With PET-OMat-S (machine-learned potential), we obtain for CuPt-ordered GaP$_{0.5}$As$_{0.5}$ ((11-20) in-plane biaxial strain of +1.5%) (remark: without LO-TO splitting) a highest Γ-point phonon frequency of 325 1/cm.
Calculations on ordered Zn$_{0.5}$Hg$_{0.5}$I$_{2}$ [P-4m2] with PBE+D3(BJ) (remark: without LO-TO splitting) yield a highest Γ-point phonon frequency of 195 1/cm.
With SevenNet-0 (machine-learned potential), we obtain for a 2D sheet of BSb (remark: without LO-TO splitting) a highest Γ-point phonon frequency of 476 1/cm.
Calculations on ordered AlTe$_{0.5}$Se$_{0.25}$S$_{0.25}$ [P3m1] with PET-OMat-S+D3(BJ) (machine-learned potential) (remark: without LO-TO splitting) yield a highest Γ-point phonon frequency of 451 1/cm.
With PET-OMat-S (machine-learned potential), we obtain for WSnTe$_{8}$ [P422] (remark: without LO-TO splitting) a highest Γ-point phonon frequency of 159 1/cm.
Calculations on ordered MgGe$_{0.5}$Si$_{0.5}$O$_{3}$ [R3] with DFT (r2SCAN) (remark: without LO-TO splitting) yield a highest Γ-point phonon frequency of 756 1/cm.
Calculations on tetragonal GeO$_{2}$ ((001) in-plane biaxial strain of +0.5%) with DFT (PBE) (remark: without LO-TO splitting) yield a highest Γ-point phonon frequency of 778 1/cm. Experiment gives unstrained GeO2 (rutile-type, P42/mnm) a highest zone-centre phonon of 873 cm⁻¹ (300 K, micro-Raman spectroscopy).
Calculations on Cu2S [P43212] (+1% uniaxial strain along [110], other dimensions held) with DFT (PBEsol) (remark: without LO-TO splitting) yield a highest Γ-point phonon frequency of 333 1/cm.
With SevenNet-0 (machine-learned potential), we obtain for Bi$_{2}$VMnBr$_{2}$ [Pm] (remark: not the ground state; without LO-TO splitting) a highest Γ-point phonon frequency of 214 1/cm.
With PET-OMat-S (machine-learned potential), we obtain for ordered InP$_{0.25}$As$_{0.75}$ [R3m] (remark: without LO-TO splitting) a highest Γ-point phonon frequency of 293 1/cm.
With DFT (PBEsol), we obtain for ordered PbHf$_{0.5}$Ti$_{0.5}$O$_{3}$ [Pmm2] (remark: without LO-TO splitting) a highest Γ-point phonon frequency of 721 1/cm.
With PBE+D3(BJ), we obtain for KSb$_{2}$NbO$_{6}$ [P4mm] (remark: without LO-TO splitting) a highest Γ-point phonon frequency of 827 1/cm.
Calculations on PtCoGeSi [Pm] with PET-OMat-S (machine-learned potential) (remark: without LO-TO splitting) yield a highest Γ-point phonon frequency of 422 1/cm.
Calculations on ordered PbSe$_{0.5}$Te$_{0.5}$ [R-3m] ((0001) in-plane biaxial strain of +1%) with GFN1-xTB (tight binding) (remark: without LO-TO splitting) yield a highest Γ-point phonon frequency of 166 1/cm.
With MACE-MPA-0 (machine-learned potential), we obtain for Lu [P63/mmc] (remark: without LO-TO splitting) a highest Γ-point phonon frequency of 71 1/cm.
With GFN1-xTB (tight binding), we obtain for GaB3N3P [Pmm2] (remark: without LO-TO splitting) a highest Γ-point phonon frequency of 1230 1/cm.